phenakite-type Be2GeO4 by HSE06 → calculated lowest direct bandgap 6.22 eV, calculated Eg (with SOC) 6.22 eV
CrV2O5 [#9] by HSE06 → calculated lowest direct bandgap 1.82 eV
Ca6PbO8 [#225] by HSE06 → calculated lowest direct bandgap 3.45 eV, calculated Eg (with SOC) 3.36 eV, calculated direct band gap with SOC 3.46 eV
Y(HF)(BF4)2F [#11] by r2SCAN → calculated lowest direct bandgap 8.69 eV
K2NbH6 [#189] by HSE06 → calculated lowest direct bandgap 1.19 eV
HgSiSe3 [#2] by HSE06 → calculated lowest direct bandgap 2.32 eV, calculated Eg (with SOC) 2.26 eV, calculated direct band gap with SOC 2.31 eV
Cs2KIF8 [I-4m2] by HSE06 → calculated lowest direct bandgap 5.57 eV, calculated Eg (with SOC) 4.94 eV, calculated direct band gap with SOC 4.94 eV
K2FeNp3O12 [#12] by r2SCAN → calculated lowest direct bandgap 0.67 eV, calculated Eg (with SOC) 0.46 eV
C9H11IO3 [P-1] by HSE06 → calculated lowest direct bandgap 5.17 eV, calculated Eg (with SOC) 4.94 eV, calculated direct band gap with SOC 5.04 eV
C8H9NO3 [#4] by HSE06 → calculated lowest direct bandgap 3.40 eV, calculated Eg (with SOC) 3.40 eV
C8H19N2O2PS2 [#2] by HSE06 → calculated lowest direct bandgap 4.95 eV, calculated Eg (with SOC) 4.92 eV
Sr4NpN5 [I4] by HSE06 → calculated lowest direct bandgap 2.45 eV, calculated Eg (with SOC) 1.95 eV, calculated direct band gap with SOC 2.15 eV
Ac3MoN5 [#140] by HSE06 → calculated lowest direct bandgap 1.53 eV, calculated Eg (with SOC) 1.34 eV, calculated direct band gap with SOC 1.41 eV
α-magnesium dichloride by HSE06 → calculated lowest direct bandgap 6.97 eV, calculated Eg (with SOC) 6.96 eV [experiment: band gap = 9.2 eV, band gap = 7.5 eV (estimated from Cl K X-ray emission and absorption spectra)]
InTiVI6 [#5] by HSE06 → calculated lowest direct bandgap 1.55 eV, calculated Eg (with SOC) 1.39 eV
C10H16N2O4 [#14] by HSE06 → calculated lowest direct bandgap 4.47 eV, calculated Eg (with SOC) 4.39 eV
Sr4V2O4(Se2O5)(SeO3)4 [#43] by r2SCAN → calculated lowest direct bandgap 3.00 eV [experiment: band gap = 2.66 eV (powder, UV-vis diffuse reflectance)]
Li2Fe(CO3)2 [#14] by HSE06 → calculated lowest direct bandgap 4.27 eV
CaLaCuS3 [#62] by r2SCAN → calculated lowest direct bandgap 1.33 eV
RbHgRuBr6 [#149] by r2SCAN+rVV10 → calculated lowest direct bandgap 0.41 eV, calculated Eg (with SOC) 0.35 eV
KLiTlBr3 [P21/m] by r2SCAN+rVV10 → calculated lowest direct bandgap 3.91 eV, calculated Eg (with SOC) 3.67 eV
Yb(OH)2Cl [#11] by HSE06 → calculated lowest direct bandgap 4.04 eV
LiCdPaS4 [#74] by HSE06 → calculated lowest direct bandgap 2.47 eV, calculated Eg (with SOC) 2.27 eV, calculated direct band gap with SOC 2.28 eV
AgNbCl6 [#12] by HSE06 → calculated lowest direct bandgap 2.22 eV, calculated Eg (with SOC) 2.20 eV
Fe2VS4 [#8] by HSE06 → calculated lowest direct bandgap 1.01 eV
RbMnP2S7 [#5] by HSE06 → calculated lowest direct bandgap 0.89 eV
Ba2CdUO6 [#12] by HSE06 → calculated lowest direct bandgap 3.64 eV, calculated Eg (with SOC) 3.35 eV, calculated direct band gap with SOC 3.36 eV
Sr2Ge (distrontium germanide) [#225] by HSE06 → calculated lowest direct bandgap 0.76 eV, calculated Eg (with SOC) 0.75 eV
CsIrO4 [#88] by HSE06 → calculated lowest direct bandgap 2.32 eV
AgCrS2 (silver chromium disulfide) [#160] by r2SCAN → calculated lowest direct bandgap 1.73 eV
Na2Cr2O7 (disodium dichromate) [#2] by HSE06 → calculated lowest direct bandgap 4.10 eV, calculated Eg (with SOC) 4.03 eV
Cs3Pr2TmS6 [C2/m] by HSE06 (remark: 4f levels left out) → calculated lowest direct bandgap 3.27 eV